DFT results

TiSn3S4Te4 (space group C2/m), neutral Te vacancy (next to 2 Sn, 1 Te and 1 Ti), 36-atom cell, from the pure elements by SG4 (remark: doubtful: it includes the strain energy of another functional's geometry) => ΔEf 0.62 eV
zirconium trisulfide (space group No. 11), substitutional aluminum impurity at the sulfur site (site 2 of 3), 1 out of 36 by DD-RSH-CAM => calculated widest band gap in the vicinity of the Fermi level 0.817 eV, largest local magnetic moment (spin contribution) 0.103 μB; vs measured: undoped ZrS3 (P21/m): band gap 1.91 eV
Na3AuO2 (100) surface (space group No. 136), d_slab = 14.5 Å by hybrid DFT (HSE06) => calculated minimum vertical band gap 2.613 eV
ZrI2, Cl substituting for I (site 1 of 2) in a sheet, 1 in 24 by DFT (r2SCAN) => VBM depth below vacuum 4.29 eV
Ba3Hf3As2P4 (space group No. 2) by DFT (r2SCAN) => near-Fermi-level density of states (DOS, window half-width ≈ 0.4 eV) 0.151 states/eV per atom, GH 46.74 GPa, E_VRH 115.8 GPa, mixing energy relative to BaHfAs2 and BaHfP2 in the R-3m structure 2.301 meV/atom, ν (Hill average) 0.239, longitudinal sound velocity vl (polycrystalline) 4.511 km s⁻¹
Ba2CaB2Se2S4 (space group No. 2) by PET-OMAD-S (machine-learned potential) => GH 17.19 GPa, E_VRH 44.77 GPa, largest normal-mode wavenumber at the simulation cell's Brillouin-zone center 852.2 cm^-1, mixing energy relative to Ba2CaB2S6 and Ba2CaB2Se6 in the C2/m structure 3.469 meV/atom, ν (Hill average) 0.302, longitudinal sound velocity vl (polycrystalline) 3.968 km s⁻¹
Ca4In2O (space group I41/amd) by SevenNet-0 (machine-learned potential) (remark: doubtful: it relaxed to a cell whose proportions differ from the given one's by over 8%) => C44 18.92 GPa, ν (Hill average) 0.295, longitudinal sound velocity vl (polycrystalline) 4.199 km s⁻¹, transverse acoustic velocity vT in polycrystalline form 2.265 km s⁻¹, Debye temperature derived from elastic moduli 258.2 K
C15 TaV2, substitutional bismuth impurity at the tantalum site, 12.5% Bi-doped by DFT (r2SCAN) => cell parameter a 7.142 Å, avg. dopant–NN distance (16 neighbors) 3.055 Å, relative variation of the volume per atom 1.484 %
Hf4ZrFe5 (101) surface (space group No. 123), d_slab = 9.1 Å by DFT (r2SCAN) (remark: doubtful: it includes the strain energy of another functional's geometry) => surface formation energy 2.97 J/m2
rubidium cobalt trichloride (space group No. 194), substitutional bismuth impurity at the cobalt site, 1 out of 6 by DFT (PBEsol) => cell parameter a 7.019 Å, c-axis lattice parameter 5.931 Å, avg. dopant–NN distance (6 neighbors) 2.675 Å, relative variation of the volume per atom 6.113 %
ScZr3Cu4 (110) surface (space group No. 123), d_slab = 9.1 Å by DFT (PBEsol) => surface formation energy 1.63 J/m2
Y6AsSb5 (space group No. 12) by DFT (r2SCAN) => near-Fermi-level density of states (DOS, window half-width ≈ 0.4 eV) 0.121 states/eV per atom
YNi2CuGa4 (10-10) surface (space group No. 166), d_slab = 5.8 Å by DFT (PBEsol) (remark: doubtful: the cells may differ in a second way, such as a distortion that only some of them made, so their differences needn't come from the stated change) => surface formation energy 1.55 J/m2
MgCdSTe (space group No. 24), substitutional chlorine impurity at the sulfur site, 1 out of 8 by AM05 (remark: doubtful: it includes the strain energy of another functional's geometry) => ΔE_sub 0.55 eV
Cd4SSe3 (space group C2/m), (010) surface, 3.9 Å film by DFT (PBEsol) => surface formation energy 0.42 J/m2
Mg2BN2Br (space group C2/c) by hybrid DFT (HSE06) => separation of the closest pair of atoms 1.334 Å
MoReS2Te2 (space group No. 156), substitutional niobium impurity at the rhenium site (site 1 of 2), 1 out of 6 by HSE06+D3(BJ) (remark: doubtful: it includes the strain energy of another functional's geometry) => ΔE_sub -3.70 eV
YInI6, neutral Y vacancy in a sheet, 32-atom cell by r²SCAN+D3(BJ) => VBM depth below vacuum 6.55 eV
iron digermanide (space group No. 140), substitutional scandium impurity at the germanium site, 1 out of 16 by hybrid DFT (HSE06) => near-Fermi-level density of states (DOS, window half-width ≈ 0.4 eV) 0.270 states/eV per atom, spin polarization near EF 13.55 %, net spin magnetisation per cell 16.24 μB, largest local magnetic moment (spin contribution) 2.665 μB
Y6CSe3S2 (space group C2/m), (010) surface, 11.6 Å film by DFT (r2SCAN) => mean distance to the closest neighbouring atom 2.627 Å, geometric slab thickness excluding atomic radii 10.09 Å, separation of the closest pair of atoms 2.388 Å
greenockite (cadmium(II) sulfide), substitutional germanium impurity at the sulfur site, 1 out of 24 by DFT (LDA) => calculated energy gap between occupied and unoccupied states 0.188 eV
half-Heusler VRuSb (110) surface (space group No. 216), d_slab = 12.7 Å by HISS => VBM depth below vacuum 4.78 eV
AgNCO (space group No. 11), substitutional manganese impurity at the silver site, 1 out of 8 by r²SCAN+D3(BJ) => calculated widest band gap in the vicinity of the Fermi level 1.331 eV, calculated energy gap between occupied and unoccupied states 1.153 eV
SnSi7C2Ge6 (space group No. 44), neutral tin-on-silicon antisite defect (next to 4 Ge), calculated in a cell of 32 atoms by AM05 => near-Fermi-level density of states (DOS, window half-width ≈ 0.4 eV) 0.208 states/eV per atom
LaPd6Si4 (space group No. 187), substitutional aluminum impurity at the silicon site (9-fold site), 1 out of 12 by DFT (r2SCAN) => cell parameter a 7.093 Å, c-axis lattice parameter 3.992 Å, avg. dopant–NN distance (9 neighbors) 2.578 Å, relative variation of the volume per atom 0.339 %
In2Sb2Ga2Te9 (space group C2/m) by rev-vdW-DF2 => mass density 6.063 g/cc, mean distance to the closest neighbouring atom 2.799 Å, cell parameter a 21.34 Å, b lattice parameter 4.250 Å, c-axis lattice parameter 14.35 Å, β angle of the conventional unit cell 132.2 °
Hf2NbAg (110) surface (space group No. 123), d_slab = 9.5 Å by HISS => electron work function 4.22 eV
Zr2TaRh (110) surface (space group No. 123), d_slab = 9.3 Å by vdW-DF3-opt2 (remark: doubtful: it includes the strain energy of another functional's geometry) => surface formation energy 2.06 J/m2
Fe8Co (space group No. 139), neutral iron vacancy defect (next to 8 Fe), iron-rich, 27 atoms/cell by DFT (r2SCAN) => ΔEf 1.97 eV
SrSn2Te3 (space group No. 26), substitutional germanium impurity at the tin site (6-fold site), 1 out of 8 by DFT (PBEsol) => ΔE_sub 0.44 eV
MnNiS4 (space group No. 12), isolated sheet, thickness of 2 layers by r²SCAN+rVV10 => energy of cleavage 0.37 J/m2
Y3Sc2InN6 (100) surface (space group No. 12), d_slab = 15.0 Å by DFT (r2SCAN) => VBM depth below vacuum 3.21 eV